DFT results

Within PET-MAD-S 1.6 (machine-learned potential), A15 Mo3Ga (+1% (001) biaxial strain) is found to have a volume of 15.4 Å³ per atom. Experimentally, unstrained Mo3Ga (Pm-3n) has a volume of 15.06 Å³/atom (40 K, diffraction).
Within DFT (PBEsol), ordered W0.5Mo0.5O3 (P21/m) is found to have a volume of 13.9 Å³ per atom.
C1 Ge2 Si1 (P3m1) (under an applied pressure of 12 GPa) was studied in GFN1-xTB (tight binding), where its volume equals 16.9 Å³ per atom.
Ba1 O2 Sn1 (P4mm) was studied in DFT (LDA), where its volume equals 17.3 Å³ per atom.